Simulation summary

Calculations on Ni4GeSi3 [Pm] (-1.2% biaxial strain in the (001) plane) with LDA yield a volume of 12 Å³ per atom. Calculations on Ga8Se5S3 [P3m1] (biaxial ε∥ = -0.5%, (0001) plane) with PBE+D3(BJ) yield an energy relative to the unstrained cell of 0.439 meV/atom and a mean in-plane stress, positive in tension of -0.606 GPa. When SrZrO3 (Pnma) is measured, the formation enthalpy is -1767.3 kJ/mol (298 K). Calculations on SrZrO3 [P4mm] with LDA (remark: doubtful: it includes the strain energy of another functional's geometry) yield a formation energy of -3.8 eV per atom. Calculations on Fe3CoPdNi [Cm] (uniaxial strain ∥ [001]: -1.2%) with PBEsol yield a density of states within about 0.2 eV of the Fermi level of 0.822 states/eV per atom, a spin polarisation near the Fermi level of -55.14 %, a largest spin moment on one atom of 2.684 μB, an energy relative to the unstrained cell of 1.164 meV/atom and a uniaxial stress, positive in tension of -2.949 GPa. With PET-OMat-S (machine-learned potential), we obtain for L10 PdNi a lowest optical phonon at the zone centre (negative if imaginary) of 180.9 cm⁻¹. Calculations on WMoSeSTe2 [P3m1] with GLLB-SC yield a calculated smallest direct gap of 1.027 eV. Calculations on Ta3Hf4ZrSi8 [Pmm2] with r2SCAN+D3(BJ) yield a volume of 17 Å³ per atom. With PET-OMat-S (machine-learned potential), we obtain for Fe2CoNi [Cmcm] a bulk modulus of 179 GPa. With PBE, we obtain for Sn3Si2Ge5 [R3m] (uniaxial strain ∥ [0001]: +1.6%) a volume of 27 Å³ per atom. Calculations on 1T-HfS2 with PBE+D3(BJ) yield a calculated smallest direct gap of 1.792 eV. Calculations on L21 VCo2Si with r2SCAN yield a density of states within about 0.2 eV of the Fermi level of 0.637 states/eV per atom, a mean Fermi velocity of 2.392 10⁵ m/s, a spin polarisation near the Fermi level of 99.56 % and a largest spin moment on one atom of 1.177 μB. Experimentally, CuGaSe2 (I-42d) has a highest zone-centre phonon of 273 cm⁻¹ (chalcopyrite, single crystal, E mode, Raman). Calculations on chalcopyrite CuGaSe2 with PBE (remark: without LO-TO splitting) yield a highest zone-center phonon of 230 cm⁻¹. In experiments on KO4Cl (F-43m) at ambient pressure, the volume is 17.37 Å³/atom (diffraction). With r2SCAN, we obtain for KO4Cl [F-43m] (under an applied pressure of 4.5 GPa) a volume of 15 Å³ per atom. With SevenNet-l3i5 (machine-learned potential), we obtain for Ru11Ni [Pmm2] a lowest optical phonon at the zone centre (negative if imaginary) of 59.61 cm⁻¹. With GFN1-xTB (tight binding), we obtain for NbWMo2S8 [P3m1] (+0.75% uniaxial strain along [1-100]) a volume of 17 Å³ per atom. With PBE, we obtain for PbHfMoO6 [F-43m] a volume of 14 Å³ per atom. Calculations on a sheet of MoSe2 with MS2 yield an electron affinity of 3.9 eV. Calculations on Pb2HfSnO6 [I4/m] (biaxial ε∥ = -1.6%, (100) plane) with PBEsol yield an energy relative to the unstrained cell of 7.158 meV/atom and a mean in-plane stress, positive in tension of -5.169 GPa. Measurements on RbCdF3 (Pm-3m) find a density of 4.971 g/cm³ (perovskite (cubic), 298 K, X-ray) and a = 4.399 Å (cubic perovskite). With PBEsol, we obtain for cubic RbCdF3 [Pm-3m] a density of 4.895 g/cm³, a mean distance to the nearest neighbour of 2.394 Å, a lattice constant a of 4.422 Å and a mean distance from the Rb site to its 12 nearest neighbours of 3.127 Å. Calculations on TaWCo6 [P4/mmm] with PET-OMat-S (machine-learned potential) yield a formation energy of -0.2 eV per atom. With PBE, we obtain for Na2CuF4 [P21/c] a largest spin moment on one atom of 0.714 μB. Calculations on a sheet of TiSnSe4 (+1.2% biaxial strain in its plane) with PBEsol (remark: doubtful) yield a density of states within about 0.2 eV of the Fermi level of 0.234 states/eV per atom. Calculations on MgCd3Sn4O8 [P3m1] (in the MgCd3Zn4O8 lattice) with PBEsol yield a mean distance to the nearest neighbour of 2.021 Å and a mean distance from the Sn site to its 4 nearest neighbours of 2.097 Å. Calculations on CdHgS2 [P-4m2] with PBEsol (remark: without LO-TO splitting) yield a highest zone-center phonon of 279 cm⁻¹. As measured, unstrained SiO2 (high-quartz, P6222) has a = 5.038, c = 5.46 Å. As measured, unstrained SiO2 (β-quartz, P6222) has a density of 2.53 g/cm³ (high-temperature form). With PBEsol, we obtain for beta-quartz SiO2 (biaxial ε∥ = -1.2%, (0001) plane) a lattice constant a of 5.019 Å, a lattice constant c of 5.637 Å, a density of 2.434 g/cm³, a mean distance to the nearest neighbour of 1.612 Å, a shortest distance from O to its first shell of neighbours of 1.612 Å and a longest distance from O to its first shell of neighbours of 1.612 Å. Calculations on MoSSe [P-6m2] (shear strain of +3.6% between the [1-100] and [11-20] directions) with HSE06@PBE yield a calculated smallest direct gap of 1.475 eV. With PBE, we obtain for Pd4GeSi3 [Pm] a formation energy of -0.5 eV per atom. Calculations on InGaAl8As10 [Cm] with PBE yield a volume of 24 Å³ per atom. Calculations on TiVO4 [Pc] with PET-OMat-S (machine-learned potential) yield a bulk modulus of 178 GPa. With AM05, we obtain for TiSiC2 [P63mc] (remark: doubtful) a hole mass (harmonic mean over directions) of 1.535 m_e. Calculations on ScAl3N4 [Pmm2] with PBE yield a calculated smallest direct gap of 2.929 eV. Calculations on Ga2SbAs [P3m1] (+2% biaxial strain in the (0001) plane) with PBE yield a lattice constant a of 4.323 Å, a lattice constant c of 20.55 Å, a density of 5.033 g/cm³, a mean distance to the nearest neighbour of 2.575 Å, a shortest distance from Sb to its first shell of neighbours of 2.664 Å and a longest distance from Sb to its first shell of neighbours of 2.701 Å.